FeAl (Pm-3m); r2SCAN+SOC; density of states within about 0.2 eV of the Fermi energy 1.057 states/eV per atom; largest atomic spin magnetic moment 0.869 Bohr magnetons; max. abs. orbital moment on a single atom 0.045 Bohr magnetons [measured: ordered moment 0 μB (for Fe)]